HSE06@PBE predicts that BN2Na3 [No. 14] (+0.8% biaxial strain in the (100) plane) has a theoretical smallest direct gap of 2.999 eV.
HSE06 gives ZrSnO4 (zirconium tin oxide) [No. 119] a theoretical smallest direct gap of 5.234 eV.
PBE+D3(BJ) gives Al3GaO6 [Cm] (-4.5% biaxial strain in the (010) plane) a theoretical smallest direct gap of 4.453 eV. Experimentally, Al3GaO6 (alloy, R-3c) has a band gap of 7.88 eV (film, XPS energy-loss onset).
HSE06 predicts that Mo4SSe5Te2 [No. 6] (-2.25% uniaxial strain along [010]) has a theoretical smallest direct gap of 1.462 eV.
LAK predicts that Cd4Mg3SeTe6 [No. 8] has a theoretical smallest direct gap of 2.008 eV.
PBE gives Cd3In2O8Si [No. 8] (+2% biaxial strain in the (100) plane, other dimensions held) a theoretical smallest direct gap of 0.628 eV.
LDA predicts that CdZn4Te5 (cadmium zinc telluride) [No. 119] (-0.5% uniaxial strain along [001]) has a theoretical smallest direct gap of 1.099 eV.
BLYP+D3 predicts that In3Al5As8 (indium aluminum arsenide) [No. 8] (on the lattice of In3Al5P8) has a theoretical smallest direct gap of 1.562 eV.
HSE06 predicts that SiO2 [P6222] (at 5 GPa) has a theoretical smallest direct gap of 7.559 eV. When SiO2 (P42/mnm) at ambient pressure is measured, the optical gap is 8.75 eV (single crystal, 290 K, optical absorption threshold).
PBE gives Na5Sb5P6H2 [Cm] (+1.5% shear strain between [100] and [010]) a theoretical smallest direct gap of 0.764 eV.
r²SCAN predicts that spinel cadmium indate [No. 227] has a theoretical smallest direct gap of 1.624 eV.
PBE predicts that bridgmanite (magnesium metasilicate) [No. 62] has a theoretical smallest direct gap of 5.537 eV. Measurements on MgSiO3 (enstatite, Pbca) find a band gap of 8.8 eV (300 K, normal-incidence specular reflectance).
PBE gives Zn2SiO4 [I-42d] (-0.75% biaxial strain in the (001) plane) a theoretical smallest direct gap of 2.737 eV. Experiment gives unstrained Zn2SiO4 (willemite, R-3) a band gap of 5.4 eV.
HSE06 gives sinoite (disilicon dinitride oxide) (-3% biaxial strain in the (010) plane) a theoretical smallest direct gap of 7.107 eV.
r²SCAN predicts that GeSi [No. 164] has a theoretical smallest direct gap of 0.981 eV.
PBE predicts that Cd4SSeTe2 [No. 6] has a theoretical smallest direct gap of 0.182 eV.
PBEsol predicts that Cu2O [Pn-3m] (+3% uniaxial strain along [111]) has a theoretical smallest direct gap of 0.489 eV. When unstrained Cu2O (cubic, Pn-3m) is measured, the band gap is 2.17 eV (298 K).
r²SCAN predicts that cesium iodide [No. 225] (+3% biaxial strain in the (001) plane) has a theoretical smallest direct gap of 4.318 eV. Experiment gives unstrained CsI (Pm-3m) a band gap of 6.4 eV.
GLLB-SC predicts that Br2Cl2GaIn [No. 12] (+2% biaxial strain in the (100) plane) has a theoretical smallest direct gap of 2.986 eV.
HSE06@PBE predicts that vacancy-ordered double perovskite Cs2SnCl6 [Fm-3m] (-3% biaxial strain in the (001) plane) has a theoretical smallest direct gap of 3.791 eV. In the lab, unstrained Cs2SnCl6 (Fm-3m) shows an optical gap of 4.39 eV (powder, UV-vis absorption edge).
LDA predicts that Cu3AgCl4 (copper silver chloride) [No. 215] has a theoretical smallest direct gap of 0.825 eV.
GW (G0W0@PBE) predicts that CsAu3AsCl [P3m1] (on the lattice of CsAu3PCl) has a theoretical smallest direct gap of 1.122 eV.
HSE06 gives Li2MgI4 [P-42m] a theoretical smallest direct gap of 4.660 eV.
PBE0@PBE predicts that GeN4Si2 [No. 6] (+1.2% biaxial strain in the (100) plane) has a theoretical smallest direct gap of 5.763 eV.